DFT results

Crystal & Space group & System & Functional & Remark & Result & expt. \\
\hline
trigonal BiO$_{6}$SbSr & P312, #149 & ε_[11-20] = +3%, uniaxial & r2SCAN0 & - & calculated lowest direct bandgap 4.250 eV & - \\
tetragonal NbS$_{2}$ & P4$_{2}$/mnm, #136 & at 2.5 gigapascals & DFT-PBEsol & without LO-TO splitting & highest optical phonon frequency at Γ 452 cm^-1 & NbS2 (3-layer polytype, R3m) at ambient pressure: highest zone-centre phonon = 450 cm⁻¹ (Raman spectroscopy) \\
CsYO2 & R-3m & - & PET-MAD-S 1.6 (machine-learned potential) & - & G$_{VRH}$ 45.29 GPa; Hill-averaged Young's modulus 114.8 GPa; c$_{11}$ 184.6 GPa; c$_{12}$ 53.46 GPa; c$_{13}$ 29.73 GPa; c$_{33}$ 153.9 GPa & - \\
orthorhombic Au$_{2}$Hf$_{6}$PdW$_{3}$ & Cmmm, #65 & - & r2SCAN+D3(BJ) & - & cell volume per atom 18.3 Å^3/atom & - \\
rhombohedral CuNiSn$_{4}$ & R-3m, #166 & - & DFT (LDA) & - & ΔE$_{f}$ -0.01 eV atom⁻¹ & - \\
In3Al3PAs5 & P3m1 & - & WC & doubtful: it includes the strain energy of another functional's geometry & ΔE$_{f}$ -0.33 eV atom⁻¹ & - \\
Zn2Ni3As & R-3m & - & DFT-r2SCAN & - & cell volume per atom 12.6 Å^3/atom & - \\
LiAgIn2 & Fm-3m & - & DFT-r2SCAN & - & DOS near E$_{F}$ (about ±0.2 eV) 0.282 states/eV per atom; average v$_{F}$ 13.11 10⁵ m/s; orientationally averaged unscreened plasma frequency 7.852 eV; direction-averaged ρλ 10.49 10⁻¹⁶ Ω m² & - \\
Lu3NbN4 & Cmmm & - & r2SCAN+SOC & doubtful: it includes the strain energy of another functional's geometry & ΔE$_{f}$ -1.85 eV atom⁻¹ & - \\
orthorhombic HgMn$_{3}$STe$_{3}$ & Amm2, #38 & - & MACE-MPA-0 (machine-learned potential) & not the ground state & bulk modulus K 38 GPa & - \\
tetragonal Nb$_{2}$NiRu & P4/mmm, #123 & constrained to the W$_{2}$RuNi lattice & DFT-PBEsol & - & lowest zone-center optical phonon frequency (negative if imaginary) 132.7 cm^-1 & - \\
MgGeS2 & P63mc & - & DSH & - & calculated lowest direct bandgap 3.128 eV & - \\
orthorhombic Al$_{3}$Sc$_{2}$Zn & Pmm2, #25 & - & DFT-PBEsol & - & calculated E$_{gap}$ 0.00 eV & - \\
rhombohedral F$_{3}$Na$_{3}$O$_{3}$W & R3, #146 & - & DFT-PBEsol & - & bulk modulus K 47 GPa & - \\
rhombohedral Pb$_{6}$Se$_{7}$Sn & R-3m, #166 & - & HISS & - & calculated lowest direct bandgap 0.714 eV & - \\
trigonal Bi$_{2}$O$_{2}$S & P-3m1, #164 & +2% (0001) biaxial strain & AM05 & - & cell volume per atom 18.6 Å^3/atom & - \\